First-principles data

Calculations on VWN$_2$ (P3m1) with MACE-MPA-0 (machine-learned potential) yield an atomic volume of 10.9 A^3/atom.

With GGA-PBE, we obtain for TaPbO$_3$ (Pm-3m) an atomic volume of 13.6 A^3/atom.

With LAK, we obtain for ReWO$_6$ (P4/mmm) an atomic volume of 13.7 A^3/atom.

With PET-OMat-S (machine-learned potential), we obtain for SnAuScLi (F-43m) an atomic volume of 18.9 A^3/atom.

Calculations on YCuF2Cl2 (P4mm) with PBE+D3(BJ) yield an atomic volume of 17.7 A^3/atom.

Calculations on ZrCaGe$_2$Si$_2$ (Imm2) with PET-MAD-S 1.6 (machine-learned potential) yield an atomic volume of 20.0 A^3/atom.

Calculations on HfSi (Cmmm) with PET-OMat-S (machine-learned potential) yield an atomic volume of 17.8 A^3/atom. Experimentally, HfSi (Pnma) has a volume of 16.97 Å³/atom (diffraction).

Calculations on ordered BaZr$_{0.5}$Ti$_{0.5}$O$_3$ (Amm2) ((001)-plane biaxial strain: +1%) with rigid-ion Morse (force field) (remark: doubtful) yield an atomic volume of 14.0 A^3/atom.

Calculations on hexagonal ZnS ((10-10)-plane biaxial strain: +2%) with PET-OMat-S (machine-learned potential) yield an atomic volume of 20.7 A^3/atom. In experiments on unstrained ZnS (P63mc), the volume is 19.81 Å³/atom (diffraction).

Calculations on corundum-type Ga$_2$O$_3$ with GGA-PBE yield an atomic volume of 10.1 A^3/atom. Measurements on Ga2O3 (C2/m) find a volume of 10.44 Å³/atom (273 K, diffraction).

With GGA-PBE, we obtain for Cu3VO4 (I-42m) (at 6 GPa) an atomic volume of 11.4 A^3/atom.

Calculations on Sn$_2$CGe (P-4m2) (under 3 GPa pressure) with r²SCAN yield an atomic volume of 21.1 A^3/atom.

Calculations on NbCrGe (P-62m) with MACE-MPA-0 (machine-learned potential) yield an atomic volume of 14.9 A^3/atom.

Calculations on AlGa$_2$LuS$_6$ (R3) with GGA-PBE yield an atomic volume of 19.8 A^3/atom.

Calculations on ordered Hf$_{1.5}$Ti$_{0.5}$NbN$_3$ (P-3m1) with GGA-PBEsol yield an atomic volume of 10.8 A^3/atom.

With GGA-PBEsol, we obtain for Ni$_5$Pt$_4$Fe$_2$Mn (P4mm) an atomic volume of 12.5 A^3/atom.

Calculations on CdMg$_2$O$_3$ (Immm) ((001)-plane biaxial strain: +3%) with optB88-vdW yield an atomic volume of 11.6 A^3/atom.

Calculations on Ge$_3$N$_4$ (I-43d) with MACE-MPA-0 (machine-learned potential) yield an atomic volume of 11.8 A^3/atom.

With PET-MAD-S 1.6 (machine-learned potential), we obtain for δ-MoN (P6$_3$mc) ((0001)-plane biaxial strain: -1%) an atomic volume of 9.9 A^3/atom. As measured, unstrained MoN (P63mc) has a volume of 10.01 Å³/atom (diffraction).

With GGA-PBEsol, we obtain for ordered MgSnS$_{0.5}$Te$_{1.5}$ (Pmmm) ((001)-plane biaxial strain: +3%) an atomic volume of 27.8 A^3/atom.

Calculations on Ti$_8$C$_5$ (R-3m) with PET-OMAD-S (machine-learned potential) yield an atomic volume of 12.1 A^3/atom.

Calculations on SnPb2Si3Ge6 (P31m) (-2.4% biaxial strain in the (0001) plane) with MS2 yield an atomic volume of 24.8 A^3/atom.

With GGA-PBEsol, we obtain for ordered Ta$_{0.5}$Nb$_{0.5}$N (Pc) an atomic volume of 10.7 A^3/atom.

Calculations on TiO2 (P3221) with Buckingham (force field) yield an atomic volume of 21.4 A^3/atom. When TiO2 (P42/mnm) is measured, the volume is 10.41 Å³/atom (diffraction).